First-principles data

Within RPBE, Y2Fe14B (space group P42/mnm) is found to have a spin contribution to the Y magnetic moment of 0.27 μB, a spin contribution to the Fe magnetic moment of 2.79 μB and a spin contribution to the B magnetic moment of 0.17 μB. When Y2Fe14B (P42/mnm) is measured, the ordered moment is 1.95 μB (for Fe, 4c site, neutron diffraction). Within PBE0, C15 YFe₂ (space group Fd3̄m, No. 227) is found to have a spin contribution to the Y magnetic moment of 0.74 μB and a spin contribution to the Fe magnetic moment of 2.99 μB. As measured, it has an ordered moment of 1.77 μB (MgCu2 type, for Fe). hcp Y was studied in r2SCAN0, where its spin contribution to the Y magnetic moment equals 0.41 μB. Within RPBE, YFe₃ (space group R3̄m, No. 166) is found to have a spin contribution to the Y magnetic moment of 0.38 μB and a spin contribution to the Fe magnetic moment of 2.42 μB. Experiment gives YFe3 (R-3m) an ordered moment of 1.77 μB (polycrystal, for Fe, 2 K, mean over Fe sites).